According to PET-OMat-S (machine-learned potential), Ni8FeMn7 (Fmmm) has a volume of 12.3 Å³/atom.
According to PBEsol, 10H-SiC (P3m1) (+2.4% (0001) biaxial strain) has a static permittivity of 10.9. Measurements on unstrained SiC (4H, P63mc) find a static permittivity of 9.7 (300 K).
At the SevenNet-0 (machine-learned potential) level, VTiO4 (Pmn2_1) shows a volume of 10.6 Å³/atom.
At the PBE level, Mo5W (P2/m) (uniaxial strain ε = -1.5% along [100]) shows a density of states within about 0.2 eV of the Fermi level of 0.587 states/eV per atom.
At the PBE level, pyrite FeS2 (remark: doubtful) shows a hole mass (harmonic mean over directions) of 1.726 m_e.
According to PBE, SnSi2 (Imma) has a density of states within about 0.2 eV of the Fermi level of 0.126 states/eV per atom.
At the SevenNet-l3i5 (machine-learned potential) level, ilmenite-type MnGeO3 (R-3) shows a volume of 10.9 Å³/atom. In experiments on MnGeO3 (Pbca), the volume is 12.20 Å³/atom (diffraction).
At the PBEsol level, Pd2YSi2 (I4/mmm) shows a density of states within about 0.2 eV of the Fermi level of 0.499 states/eV per atom, a Drude plasma energy (mean over directions) of 5.415 eV, a Drude plasma energy (in the basal plane) of 4.599 eV, a Drude plasma energy (along c) of 6.758 eV, a resistivity times mean free path, ρλ (mean over directions) of 11.03 10⁻¹⁶ Ω m² and a resistivity times mean free path, ρλ (in the basal plane) of 14.48 10⁻¹⁶ Ω m².
According to PET-OMat-S (machine-learned potential), GaBNP (P3m1) (remark: doubtful: it includes the strain energy of another functional's geometry) has an energy of formation of -0.32 eV/atom.
According to PBEsol, an isolated sheet of CoSb2Te4 (remark: doubtful) has a density of states within about 0.2 eV of the Fermi level of 0.496 states/eV per atom.
According to LDA, BiCuSe2 (R-3m) has a volume of 21.2 Å³/atom.
According to MACE-MPA-0+D3(BJ) (machine-learned potential), SbBN2 (R3) has a volume of 15.3 Å³/atom.
At the PBEsol level, In3ScN4 (Pm-3m) (-1.5% (001) biaxial strain) shows a calculated band gap of 0.22 eV.
At the revPBE+D3(BJ) level, CdZn5S5Se (P3m1) shows a volume of 20.6 Å³/atom.
At the PW91 level, SiGe (Pmma) (+2.4% biaxial strain parallel to (100), zero out-of-plane strain) (remark: without LO-TO splitting) shows a top optical phonon of 446 cm-1. Measurements on Si0.5Ge0.5 (diamond-type random alloy, Fd-3m) find a highest zone-centre phonon of 490 cm⁻¹ (film, 300 K, Raman scattering).
According to PET-OMAD-S (machine-learned potential), NbTa3TiC5 (Imm2) (uniaxial strain ε = +0.75% along [001]) has a volume of 10.8 Å³/atom.
At the LDA level, Al3InP2As2 (Pm) shows a hole mass (harmonic mean over directions) of 0.195 m_e.
According to LDA (VWN), Na2Li3F5 (I4/mmm) (remark: doubtful) has a hole mass (harmonic mean over directions) of 3.286 m_e.
According to GW (G₀W₀@PBE), W2SSe3 (P3m1) has a calculated smallest direct gap of 1.752 eV.
At the PBEsol level, Hf2YKO6 (P4/mmm) (with the lattice vectors of KLaHf2O6) shows a calculated smallest direct gap of 3.322 eV.
According to r2SCAN, tetragonal PbTiO3 (P4mm) (-1.2% uniaxial strain along [100]) has a calculated smallest direct gap of 3.162 eV.
According to SevenNet-l3i5 (machine-learned potential), Cu2Te (C2/c) has a volume of 24.8 Å³/atom.
According to PBE, NaPO3 (R-3c) (-3% (0001) biaxial strain) has an energy relative to the unstrained cell of 6.571 meV/atom and a mean in-plane stress, positive in tension of -2.349 GPa.
According to r2SCAN, GaSb (with the lattice vectors of InSb) has a shear modulus (Hill average) of 24.02 GPa, a Young's modulus (Hill average) of 48.76 GPa, an elastic constant C11 of 43.39 GPa, an elastic constant C12 of 3.44 GPa, an elastic constant C44 of 27.17 GPa and a Poisson's ratio (Hill average) of 0.015. As measured, unstrained GaSb (zincblende, F-43m) has a shear modulus of 35.4 GPa (isotropic polycrystal average), a Young's modulus of 88 GPa (isotropic polycrystal average) and a Poisson's ratio of 0.31.